According to DFT (r2SCAN), fcc Ca [Fm-3m] (+4.5% shear strain between [001] and [110]) has an EPC constant λ of 0.125 and an electron MFP at 300 K of 24.49 nm. At the PW91 level, cubic NbC (under uniaxial strain of -0.75% in the [001] direction) shows a near-Fermi-level density of states (DOS, window half-width ≈ 0.2 eV) of 0.362 states/eV per atom and an average band velocity magnitude at EF of 8.163 10⁵ m/s. According to DFT-PBEsol, trigonal InAuPdSn [P3m1, No. 156] has an electrical resistivity at 300 K of 12 uOhm cm. At the DFT-PBEsol level, YRu2Si2 [Fmmm] shows a near-Fermi-level density of states (DOS, window half-width ≈ 0.4 eV) of 0.504 states/eV per atom, a Hill shear modulus of 83.11 GPa, a Young's modulus (Voigt–Reuss–Hill average) of 213.4 GPa, a max. Γ phonon freq. (computed cell) of 403.2 cm⁻¹, a νH of 0.284 and an isotropic aggregate VP of 6.228 km/s. At the DFT-PBE level, rock-salt RbCl [Fm-3m] (at 1 GPa) (remark: without LO-TO splitting) shows an ω_max(Γ) of 119 cm⁻¹. In the lab, RbCl (Fm-3m) shows a highest zone-centre phonon of 118 cm⁻¹ (film, far-infrared transmission). According to DFT-PBEsol, orthorhombic LiC [Immm, No. 71] (+1.6% (001) biaxial strain) has a bulk modulus B0 of 40 GPa. Experimentally, unstrained LiC (Immm) has a bulk modulus of 39 GPa (powder, synchrotron XRD in a diamond anvil cell). According to DFT-PBEsol, tetragonal SrMoS₄ [I4₁/a, No. 88] has an average volume per atom of 25 Å^3/atom. According to DFT-PBEsol, tetragonal Ti₂TaWN₂ [P4mm, No. 99] has a bulk modulus B0 of 239 GPa. According to DFT-PBEsol, fluorite-type SrCl₂ [Fm3̄m, No. 225] (at 1 gigapascals) has a νH of 0.337, an isotropic aggregate VP of 4.417 km/s, a polycrystalline transverse sound velocity of 2.192 km/s and a θD^el of 244.5 K. As measured, SrCl2 (fluorite, Fm-3m) at ambient pressure has a Poisson's ratio of 0.313 (single crystal, 300 K, isotropic Hill average from single-crystal elastic constants, ultrasonic pulse), a longitudinal speed of sound of 4.122 km/s, a transverse speed of sound of 2.168 km/s (single crystal, 300 K, isotropic Hill average from single-crystal elastic constants, ultrasonic pulse) and a Debye temperature of 236.7 K (298 K, from elastic constants, from Hill average velocities, Brillouin scattering elastic constants). At the DFT-PBEsol level, ScInGaN3 [P3m1] (+0.75% biaxial strain in the (0001) plane) shows a Hill shear modulus of 99.50 GPa, a Young's modulus (Voigt–Reuss–Hill average) of 254.9 GPa, a single-crystal elastic constant C11 of 357.2 GPa, a single-crystal elastic constant C12 of 131.7 GPa and a single-crystal elastic constant C13 of 96.02 GPa. According to DFT-PBE, AlB2-type YB₂ [P6/mmm, No. 191] (remark: without LO-TO splitting) has an ω_max(Γ) of 603 cm⁻¹. According to SevenNet-l3i5 (machine-learned potential), rhombohedral RuMo [R3̄m, No. 166] has an average volume per atom of 15 Å^3/atom.